Task: estimate the GGA-PBE result for rubidium hexafluorogermanate (Rb2GeF6) [P-3m1, No. 164].
Answer: net magnetization 0.00 μB/atom

Task: estimate the r²SCAN+rVV10 result for Rb6C36ClF5 [Pm] (no spin).
Answer: ρ 2.98 g cm⁻³ and E_coh per atom 6.68 eV atom⁻¹

Q: What does r²SCAN+rVV10 give for half-Heusler ZrIrSb?
A: The ρ is 10.71 g cm⁻³, the E_hull (compound itself excluded from the hull) is -327 meV/atom and the E_coh per atom is 6.55 eV atom⁻¹.

Task: estimate the r²SCAN result for Na3H2(BH4) [Cc].
Answer: volume 12.7 A^3/atom

Experimentally, As4S4 (C2/c) has a volume of 25.36 Å³/atom (diffraction).
Task: estimate the r²SCAN+D4 result for As4S4 [C2/c].
Answer: volume 25.4 A^3/atom

Q: What does r²SCAN give for cubic perovskite potassium cobalt trifluoride?
A: The enthalpy of formation is -2.62 eV atom⁻¹.

Q: What does r²SCAN+rVV10 give for LuMoN3 [R3c, No. 161]?
A: The volume is 12.1 A^3/atom.

Task: estimate the r²SCAN result for Li2MnTeSe [R3m, No. 160].
Answer: calculated energy band gap 2.21 eV

Task: estimate the r²SCAN result for Li4Mn2Sb3 [Cc, No. 9].
Answer: volume 22.6 A^3/atom

Q: What does GGA-PBE give for Ti5B6H6 [P-6m2]?
A: The bulk modulus B0 is 185 GPa.

Q: What does r²SCAN+U+rVV10 give for Cs2MnVI6 [Fm-3m]?
A: The largest local moment is 4.60 μB, the saturation magnetic polarisation Js is 0.24 T and the E(lowest non-FM order) − E(FM) is 9 meV per magnetic atom.

Task: estimate the r²SCAN+U result for Ba2Ni3Te2O12 [R3, No. 146].
Answer: ρ 5.42 g cm⁻³